{"formula": "FeTeS", "sg": "P2₁/c, monoclinic", "case": "(010) surface plane, 5.9 Å thick film", "xc": "BLYP", "remark": "doubtful: it includes the strain energy of another functional's geometry", "surface energy [J/m2]": 0.06}
{"formula": "HfThSi₂O₈", "sg": "I-4m2, tetragonal", "xc": "DFT (LDA)", "formation energy [eV/atom]": -3.56}
{"formula": "CoTe₂", "sg": "Pnnm, orthorhombic", "case": "neutral interstitial hydrogen atom (Hᵢ), 24-atom supercell", "xc": "DFT-r2SCAN", "density of states within about 0.4 eV of the Fermi level [states/eV per atom]": 0.743}
{"formula": "MgScGaO4", "sg": "R3m", "xc": "SevenNet-0 (machine-learned potential)", "lowest optical phonon at the zone centre (negative if imaginary) [cm⁻¹]": 116.0}
{"formula": "InCl", "sg": "Cmcm, orthorhombic", "case": "(001) surface plane, 9.0 Å thick film", "xc": "DFT-r2SCAN", "electron affinity [eV]": 3.24}
{"formula": "AlIn₃Ga₂Te₄S₄", "sg": "Pm, monoclinic", "case": "neutral missing tellurium atom (v(Te)) (next to 2 Al, 1 Ga and 1 In), 28-atom supercell", "xc": "DFT-r2SCAN", "mean outward shift of the defect site's first shell of neighbours [Å]": 0.249, "largest shift of a host atom [Å]": 1.305}
{"formula": "Sc₂GaAlO₆", "sg": "R3, rhombohedral", "xc": "DFT-PBE", "remark": "doubtful", "hole mass (harmonic mean over directions) [m_e]": 1.322}
{"formula": "Ti₂TaRuAl₈", "sg": "Amm2, orthorhombic", "case": "neutral aluminum on the titanium site (Al(Ti)) (site 1 of 2), 36-atom supercell, referenced to the pure elements", "xc": "DFT-PBE", "formation energy [eV]": 1.81}
{"formula": "InAl2AsSb2", "sg": "Cm", "case": "(010) surface, 8.7 Å film", "xc": "revTPSS", "calculated smallest direct gap [eV]": 1.121}
{"formula": "rock salt LuBi", "sg": "Fm-3m, cubic", "case": "(001) surface plane, 9.2 Å thick film", "xc": "DFT-PBEsol", "mean distance to the nearest neighbour [Å]": 3.011, "distance between the film's outermost nuclei [Å]": 6.400, "shortest distance between two atoms [Å]": 2.951}
{"formula": "CsCl-type CoSi", "sg": "Pm-3m, cubic", "case": "(110) surface plane, 7.8 Å thick film", "xc": "DFT-PBEsol", "surface energy [J/m2]": 1.14}
{"formula": "CsSeO₄", "sg": "I4₁/amd, tetragonal", "xc": "SevenNet-l3i5 (machine-learned potential)", "formation energy [eV/atom]": -0.85}
{"formula": "NaAg₂SbS₄", "sg": "I-42m, tetragonal", "case": "(100) surface plane, 12.1 Å thick film", "xc": "DFT (LDA)", "electron affinity [eV]": 4.65}
{"formula": "KH₂N", "sg": "P4₂/ncm, tetragonal", "case": "(100) surface plane, 7.4 Å thick film", "xc": "DFT-PBEsol", "electron affinity [eV]": 1.26}
{"formula": "InGaAs2", "sg": "P3m1", "case": "neutral In-on-Ga antisite, 36-atom cell, from the pure elements", "xc": "DFT-PBEsol", "formation energy [eV]": 0.13}
{"formula": "Pb2SeTe", "sg": "R-3m", "case": "(11-20) surface, 4.4 Å film", "xc": "CHGNet 0.3.0 (machine-learned potential)", "surface energy [J/m2]": 0.14}
{"formula": "3R-WS₂", "sg": "R3m, rhombohedral", "xc": "PBE+D3(BJ)", "volume [Å³/atom]": 17.4, "measured": "volume = 17.74 Å³/atom (diffraction)"}
{"formula": "MgFe₂O₃", "sg": "I4/mmm, tetragonal", "case": "(001) surface plane, 12.9 Å thick film", "xc": "DFT-PBEsol", "mean distance to the nearest neighbour [Å]": 2.082, "distance between the film's outermost nuclei [Å]": 10.89, "shortest distance between two atoms [Å]": 2.060}
{"formula": "SrTiO₃", "sg": "R3m, rhombohedral", "case": "neutral missing oxygen atom (v(O)), 35-atom supercell", "xc": "DFT-PBEsol", "mean outward shift of the defect site's first shell of neighbours [Å]": 0.148, "largest shift of a host atom [Å]": 0.289}
{"formula": "InGaP₂", "sg": "P3m1, trigonal", "case": "(11-20) surface plane, 6.1 Å thick film", "xc": "HSE06@PBE", "calculated smallest direct gap [eV]": 2.104, "measured": "bulk Ga0.5In0.5P (alloy, F-43m): band gap = 1.85 eV (direct)"}
{"formula": "Ti₂NbN₃", "sg": "I4/mmm, tetragonal", "case": "(001) surface plane, 19.4 Å thick film", "xc": "DFT-PBE", "mean distance to the nearest neighbour [Å]": 2.102, "distance between the film's outermost nuclei [Å]": 17.40, "shortest distance between two atoms [Å]": 2.040}
{"formula": "Sn₃N₄", "sg": "P31c, trigonal", "case": "neutral missing tin atom (v(Sn)) (site 2 of 2), 28-atom supercell", "xc": "DFT-r2SCAN", "net spin moment of the cell [μB]": 4, "largest spin moment on one atom [μB]": 1.007}
{"formula": "B1 NaF", "xc": "DFT-PBEsol", "volume [Å³/atom]": 12.4, "measured": "volume = 12.49 Å³/atom (341 K, diffraction)"}
{"formula": "TaTi3Si4", "sg": "Pmmm", "case": "neutral Ti vacancy (site 1 of 3), 32-atom cell", "xc": "DFT-PBEsol", "mean outward shift of the defect site's first shell of neighbours [Å]": -0.071, "largest shift of a host atom [Å]": 0.113}
{"formula": "MgSn2GeO4", "case": "sheet", "xc": "SCAN", "remark": "doubtful", "electron affinity [eV]": 2.76}
{"formula": "B1 CdO", "case": "(001) surface plane, 4.7 Å thick film", "xc": "DFT (LDA)", "remark": "doubtful", "work function [eV]": 5.36}
{"formula": "AlInN₂", "sg": "R3m, rhombohedral", "case": "(11-20) surface plane, 4.9 Å thick film", "xc": "DFT-PBE", "electron affinity [eV]": 4.33}
{"formula": "SiGe₅", "sg": "I-4m2, tetragonal", "case": "(100) surface plane, hydrogen-terminated film, 8.0 Å thick", "xc": "DFT-r2SCAN", "distance between the film's outermost nuclei other than H [Å]": 5.929, "shortest distance between two atoms other than H [Å]": 2.388}
{"formula": "MgLiP", "sg": "P-62m, hexagonal", "case": "(10-10) surface plane, 5.7 Å thick film", "xc": "RPBE", "remark": "doubtful: it includes the strain energy of another functional's geometry", "surface energy [J/m2]": 0.85}
{"formula": "YSc3InN5", "sg": "Imm2", "case": "(010) surface, 9.2 Å film", "xc": "MACE-MPA-0 (machine-learned potential)", "surface energy [J/m2]": 1.10}
{"formula": "Mg₂Ag", "sg": "I4/mmm, tetragonal", "xc": "DFT-PBEsol", "lattice constant a [Å]": 3.322, "lattice constant c [Å]": 10.38, "density [g/cm³]": 4.533, "mean distance to the nearest neighbour [Å]": 2.826, "shortest distance between two atoms [Å]": 2.826}
{"formula": "GeC", "sg": "C2, monoclinic", "xc": "DFT-PBE", "lattice constant a [Å]": 4.188, "lattice constant b [Å]": 20.88, "lattice constant c [Å]": 2.720}